Within AM05, ordered In0.5Al0.5As0.5Sb0.5 (Pmm2, No. 25) (at 2 GPa) is found to have a V/N of 28 Å³/atom.

SrBi2HfO6 (R3, No. 146) (at 9 GPa) was studied in HSE, where its volume change equals -11.27 %.

Within GGA-PBEsol, Sc3Pd2Ga (P4/mmm, No. 123) is found to have a lowest zone-center optical phonon frequency (negative if imaginary) of 83.42 cm-1, an ab-plane electron-phonon resistivity at room temperature of 20.18 μΩ·cm, a phonon contribution to the c-axis resistivity at room temperature of 37.30 μΩ·cm, an electron-phonon interaction constant lambda of 0.310 and an electronic MFP λ_e (T = 300 K) of 6.043 nm.

Within r²SCAN, Sn3Ge11 (R3m, No. 160) is found to have a DOS within ~0.4 eV of E_F of 0.051 states/eV per atom.

AgTaO3 (C2/m) was studied in r²SCAN, where its static relative permittivity equals 16. As measured, AgTaO3 (R3c) has a static permittivity of 150 (powder, dielectric measurement at 1 MHz).

CdSnSe (P3m1, No. 156) was studied in GGA-PBEsol, where its DOS within ~0.4 eV of E_F equals 0.353 states/eV per atom and its largest normal-mode wavenumber at the simulation cell's Brillouin-zone center equals 144.3 cm-1.

YScCS (P-6m2, No. 187) was studied in LDA, where its V/N equals 16 Å³/atom.

MoN2 (molybdenum dinitride) (P63/mmc, No. 194) was studied in DD-RSH-CAM, where its computed band gap equals 1.4 eV.

Within HSE, LiNbO3-type lithium metatantalate is found to have a computed direct gap E_g,dir of 5.348 eV. As measured, LiTaO3 (R3c) has a smallest direct gap of 4.9 eV (298 K).

Within r²SCAN, NbRh2Al3 (P4/mmm, No. 123) (+1% biaxial strain in the (001) plane) is found to have an a-axis lattice constant of 2.978 angstrom, a cell parameter along the c axis of 9.799 angstrom, a density of 7.253 g cm⁻³, a mean nearest-neighbour (NN) spacing of 2.618 angstrom, a minimum first-shell distance around Al of 2.567 angstrom and a first-shell Al bond distance (max.) of 2.978 angstrom.

Mg5Se2Te3 (I-4m2) (-1.6% uniaxial strain along [001]) was studied in SevenNet-0 (machine-learned potential), where its total energy per atom referenced to zero strain equals 0.648 meV atom⁻¹ and its uniaxial stress (+ tensile, − compressive) equals -0.403 GPa.

Within r²SCAN, MgGa2 (R32, No. 155) is found to have a ΔH_f of 0.0 eV/atom. In the lab, MgGa2 (phase not stated) shows a formation enthalpy of -27.72 kJ/mol (derived from measured fusion and liquid mixing enthalpies, fusion and mixing calorimetry).

Within GGA-PBEsol, ordered In0.5Ga0.5S0.5Te0.5 (Pm, No. 6) (+2% biaxial strain in the (001) plane) is found to have a lowest zone-center optical phonon frequency (negative if imaginary) of 39.58 cm-1.

Within GGA-PBEsol, SrO (strontium monoxide) (P63/mmc, No. 194) is found to have a V/N of 17 Å³/atom. Experimentally, SrO (Fm-3m) has a volume of 14.99 Å³/atom (diffraction).

SiGeN2O (P1, No. 1) (-0.75% biaxial strain in the (001) plane) was studied in LDA, where its computed direct gap E_g,dir equals 3.855 eV.

MnGa (P213, No. 198) (at 15 GPa) was studied in PBEsol+SOC, where its DOS within ~0.2 eV of E_F equals 0.885 states/eV per atom, its maximum site-projected spin moment equals 2.149 μB and its maximum absolute m_orb over all atomic sites equals 0.021 μB.

Within N12, TaNb3B4 (Cm) is found to have a V/N of 11 Å³/atom.

SiP (silicon monophosphide) (R-3m, No. 166) (-2% biaxial strain in the (0001) plane) was studied in PBEsol on HSE06 bands + spin-orbit coupling, where its direction-averaged μ_e at room temperature equals 295.1 cm²/(V s), its μ_n (∥ strain plane, avg., 300 K) equals 228.7 cm²/(V s) and its μ_e at room temperature (⊥ strained plane) equals 427.9 cm²/(V s).

W2CuPt (P4/mmm, No. 123) was studied in GGA-PBEsol, where its V/N equals 14 Å³/atom.

Within GGA-PBEsol, HfZrMoCu (F-43m, No. 216) is found to have a V/N of 17 Å³/atom.

Within MS2, AlSeI (C2/m, No. 12) is found to have a computed band gap of 2.3 eV.

Within rVV10, SiC2O4 (C2/c) is found to have a lowest zone-center optical phonon frequency (negative if imaginary) of -45.06 cm-1.

B5N2P2As (I-4m2) (at 7.5 GPa) was studied in r²SCAN+rVV10, where its computed band gap equals 0.4 eV.

Within HSE, Zr6AlGa2N3 (C2/m) is found to have a computed band gap of 0.0 eV.